Benchmark for ReCl3 (R-3m)

### Lattice constant c
| source | value | notes |
|---|---|---|
| r2SCAN+D3 | 20.44 Å | calculated |
| r2SCAN+D4 | 20.69 Å | calculated |
| PBE+D3 | 20.53 Å | calculated |
| rev-vdW-DF2 | 20.41 Å | calculated |
| HSE06+D3 | 19.93 Å | calculated |
| BEEF-vdW | 21.24 Å | calculated |
| r2SCANh | 21.84 Å | calculated |
| DFT (r2SCAN) | 21.79 Å | calculated |
| vdW-DF2 | 19.95 Å | calculated |
| r2SCAN0 | 21.91 Å | calculated |
| rVV10 | 19.48 Å | calculated |
| optB86b-vdW | 20.25 Å | calculated |
| DFT (LDA) | 20.38 Å | calculated |
| vdW-DF3-opt2 | 20.18 Å | calculated |
| expt. | 20.37 Å | - |
| expt. | 20.36 Å | diffraction |

### Lattice constant a
| source | value | notes |
|---|---|---|
| r2SCAN0 | 10.23 Å | calculated |
| DFT (r2SCAN) | 10.27 Å | calculated |
| vdW-DF3-opt2 | 10.21 Å | calculated |
| r2SCAN+rVV10 | 10.21 Å | calculated |
| r2SCANh | 10.25 Å | calculated |
| revPBE+D3 | 10.26 Å | calculated |
| DFT (LDA) | 9.993 Å | calculated |
| PBE+D3 | 10.23 Å | calculated |
| optB88-vdW | 10.31 Å | calculated |
| BEEF-vdW | 10.45 Å | calculated |
| optB86b-vdW | 10.23 Å | calculated |
| HSE06+D3 | 10.15 Å | calculated |
| vdW-DF2 | 10.7 Å | calculated |
| r2SCAN+D4 | 10.23 Å | calculated |
| expt. | 10.33 Å | single crystal, high-temperature form, hexagonal axes, X-ray diffraction |
| expt. | 10.27 Å | - |

### Volume
| source | value | notes |
|---|---|---|
| r2SCANh | 27.61 Å³/atom | calculated |
| rVV10 | 25.51 Å³/atom | calculated |
| DFT (r2SCAN) | 27.62 Å³/atom | calculated |
| rev-vdW-DF2 | 25.69 Å³/atom | calculated |
| vdW-DF-cx | 26.01 Å³/atom | calculated |
| vdW-DF3-opt2 | 25.28 Å³/atom | calculated |
| r2SCAN+rVV10 | 25.48 Å³/atom | calculated |
| DFT (LDA) | 24.48 Å³/atom | calculated |
| r2SCAN0 | 27.56 Å³/atom | calculated |
| PET-MAD (a learned potential that was trained on r2SCAN), at its own relaxed structure and not DFT's | 27.13 Å³/atom | calculated |
| r2SCAN+D3 | 25.73 Å³/atom | calculated |
| PET-OMATPES (a learned potential that was trained on r2SCAN), at its own relaxed structure and not DFT's | 27.22 Å³/atom | calculated |
| optB88-vdW | 25.63 Å³/atom | calculated |
| PET-OMat (a learned potential that was trained on PBE), at its own relaxed structure and not DFT's | 30.13 Å³/atom | calculated |
| expt. | 26.13 Å³/atom | diffraction |